[r2SCAN] alpha-Fe2O3 (space group R-3c) (remark: doubtful: the run may have ended in a false, metastable or unconverged electronic or spin state): lattice constant a = 5.041 Å, c-axis lattice parameter = 13.73 Å, density = 5.266 g/cc, ⟨d_NN⟩ = 1.920 Å; vs experimental value: a = 5.036, c = 13.751 Å (corundum-type alpha, hexagonal setting, powder XRD), density 5.24 g/cm³ (α, mineral)
[PBE] monoclinic Ge2 Pd1 Pt3 Si2 (space group Pm, no. 6): mean atomic volume = 16.1 A^3/atom
[r2SCAN+rVV10] ZnCdPbO3 (space group P4mm): DOS within ~0.4 eV of E_F = 0.045 states/eV per atom
[PET-OMat-S (machine-learned potential)] beta-HgS (remark: doubtful: it includes the strain energy of another functional's geometry): energy relative to the P3221 phase = -4.09 meV atom⁻¹
[HSE06@PBE] O4 Pb1 S1, 2D sheet: calculated band gap E_g = 5.34 eV
[r2SCAN] LaBrCl2 (space group Pm): calculated band gap E_g = 4.05 eV
[rev-vdW-DF2] trigonal Hf3 Se4 Te2 (space group P-3m1, no. 164), using the Pt3Se4Te2 cell parameters: ⟨d_NN⟩ = 2.649 Å, ⟨d_NN⟩ (Hf site, 6-fold coordination) = 2.674 Å
[LDA] PbBi2TiO6 (space group R3): calculated smallest direct gap = 2.170 eV
[Stillinger-Weber (force field)] Hg4SSe2Te (space group P3m1): stiffness matrix element C44 = 16.47 GPa, Poisson's ratio (Voigt–Reuss–Hill average) = 0.348, speed of sound (longitudinal, polycrystalline) = 3.013 km s⁻¹, transverse elastic wave velocity in the polycrystal = 1.455 km s⁻¹, θ_D from the mean sound velocity = 159.2 K
[PET-OMAD-S (machine-learned potential)] rhombohedral Al2 C3 Hf5 (space group R-3m, no. 166): polycrystalline shear modulus in the Voigt-Reuss-Hill approximation = 96.35 GPa, VRH Young's modulus = 234.7 GPa, stiffness matrix element C11 = 279.0 GPa, stiffness matrix element C12 = 79.21 GPa, stiffness matrix element C13 = 74.24 GPa, stiffness matrix element C33 = 237.3 GPa
[PBEsol] tetragonal As5 Ga4 In1 (space group I-4m2, no. 119), biaxial ε_∥ = -3%, (110) plane: calculated band gap E_g = 0.22 eV; vs experimental value: Ga0.8In0.2As (alloy, F-43m): band gap 1.13 eV (film, 300 K, direct, epitaxial single crystal on (100) GaAs, n = 1e17 to 1e18 cm-3, electroreflectance)
[PBEsol] MnFePd3Ni3 (space group P-4m2), +0.5% biaxial strain in the (001) plane: net magnetic moment μ = 1.21 μB per atom